First-principles data

[DFT (r2SCAN)] Sc2CrMnCSi2 (Cm), Cm ordering, 33% unlike pairs (remark: doubtful): mean atomic volume = 14.4 Å^3/atom
[MACE-MPA-0+D3(BJ) (machine-learned potential)] YGaSe3 (Pnma): mean atomic volume = 22.5 Å^3/atom
[hybrid DFT (HSE06)] Sr2UP2O10 (C2/m): mean atomic volume = 14.3 Å^3/atom
[optB88-vdW] TiIrCuIn (F-43m), +1.6% biaxial strain in the (111) plane: mean atomic volume = 16.2 Å^3/atom
[SevenNet-l3i5 (machine-learned potential)] Sc5Ag4In (P4/mmm), +0.75% biaxial strain parallel to (001): mean atomic volume = 21.0 Å^3/atom
[rev-vdW-DF2] HfMoS3Te (P3m1): mean atomic volume = 21.1 Å^3/atom
[PET-OMat-S (machine-learned potential)] CdMn3Se2Te2 (R3m), at 0.5 GPa (remark: not the ground state): mean atomic volume = 29.6 Å^3/atom
[rev-vdW-DF2] BiBr3 (P21/c), +0.5% uniaxial strain along [010]: mean atomic volume = 35.6 Å^3/atom; vs experimental value: unstrained BiBr3 (C2/m): volume = 36.37 Å³/atom (diffraction)
[DFT (r2SCAN)] RuAl3 (P6_3/mmc), -1% biaxial strain parallel to (11-20): mean atomic volume = 15.0 Å^3/atom
[DFT (PBEsol)] double perovskite LiLa2NbO6, +1.2% biaxial strain parallel to (001): mean atomic volume = 12.8 Å^3/atom
[rVV10] C20H13Br2P (P-1): mean atomic volume = 11.4 Å^3/atom; vs experimental value: volume = 11.92 Å³/atom (170 K, diffraction)
[DFT (PBEsol)] MgSc2GeO6 (R3): mean atomic volume = 10.6 Å^3/atom
[HSE06+D3(BJ)] C9H5N (P-1): mean atomic volume = 11.2 Å^3/atom; vs experimental value: volume = 11.28 Å³/atom (120 K, diffraction)
[SevenNet-l3i5 (machine-learned potential)] NbCoGe (Pnma): mean atomic volume = 14.3 Å^3/atom
[HSE06+D3] Hf4SnS9Se (P3m1): mean atomic volume = 23.2 Å^3/atom
[DFT (r2SCAN)] Rh2Pd3 (R-3m), pressure: 4 GPa: mean atomic volume = 14.2 Å^3/atom
[GFN1-xTB (tight binding)] Pb3HgSe4 (P1) (remark: doubtful): mean atomic volume = 25.4 Å^3/atom
[DFT (r2SCAN)] ordered CdS0.4Te0.6 (R-3m): mean atomic volume = 24.9 Å^3/atom
[DFT (PBEsol)] In3NAs2 (P3m1), pressure: 3 GPa: mean atomic volume = 22.6 Å^3/atom
[DFT (r2SCAN)] corundum-type Mg4Ta2O9 (P-3c1), pressure: 12 GPa: mean atomic volume = 10.1 Å^3/atom; vs experimental value: Mg4Ta2O9 (P-3c1) at ambient pressure: volume = 10.82 Å³/atom (diffraction)
[DFT (PBEsol)] CaMgSb2 (I4/mmm): mean atomic volume = 26.7 Å^3/atom
[rev-vdW-DF2] SnGe2Br6 (C2/m): mean atomic volume = 31.2 Å^3/atom
[HISS] Nb10Pb7 (P-31m), -0.8% biaxial strain in the (0001) plane: mean atomic volume = 20.4 Å^3/atom
[MEAM (force field)] MnCo7 (Fm-3m), +1% biaxial strain in the (110) plane: mean atomic volume = 11.2 Å^3/atom
[AM05] Nb2CSb MAX phase (P63/mmc): mean atomic volume = 15.6 Å^3/atom
[WC] Pt2NiAl3 (P-4m2): mean atomic volume = 16.6 Å^3/atom
[DFT (LDA)] Zr2CoAs2 (P6_3/mmc): mean atomic volume = 16.6 Å^3/atom
[N12] La2PtAs2 (P6_3/mmc), -3% biaxial strain parallel to (0001): mean atomic volume = 23.8 Å^3/atom
[DFT (PBEsol)] Sr2PtAl (R3m): mean atomic volume = 32.9 Å^3/atom
[hybrid DFT (HSE06)] Zr2SiGeO8 (I-4m2): mean atomic volume = 11.3 Å^3/atom
[DFT (r2SCAN)] PbMgSn2Te4 (Cmmm): mean atomic volume = 31.4 Å^3/atom
[rigid-ion Morse (force field)] SrMg3Ge8O20 (Pm): mean atomic volume = 10.8 Å^3/atom